Formula  Symmetry  Theory  Mean atomic volume [Å³ per atom]  experiment
Co2N  Pbcn  HSE03  8.7  Co2N (Pnnm): volume = 9.52 Å³/atom (diffraction)
monoclinic Ti3NbAl8  Cm  PBEsol  15.6  -